chalcopyrite-type zinc silicon phosphide, P = 5 GPa
functional: r2SCAN
remark: without LO-TO splitting
highest-frequency Γ mode without LO–TO splitting: 519 cm^-1
experiment: ZnSiP2 (I-42d) at ambient pressure: highest zone-centre phonon = 494 cm⁻¹ (optical phonon spectroscopy)

Al3Sc5N8 [Immm]
functional: PET-OMAD-S (machine-learned potential)
remark: without LO-TO splitting
highest-frequency Γ mode without LO–TO splitting: 694 cm^-1